DFT results

Measurements on CuP2 (P21/c) find a band gap of 1.55 eV (optical absorption edge at room temperature). Within B3LYP, copper diphosphide in No. 14 (geometry optimized with r2SCAN) is found to have a calculated band gap of 2.03 eV.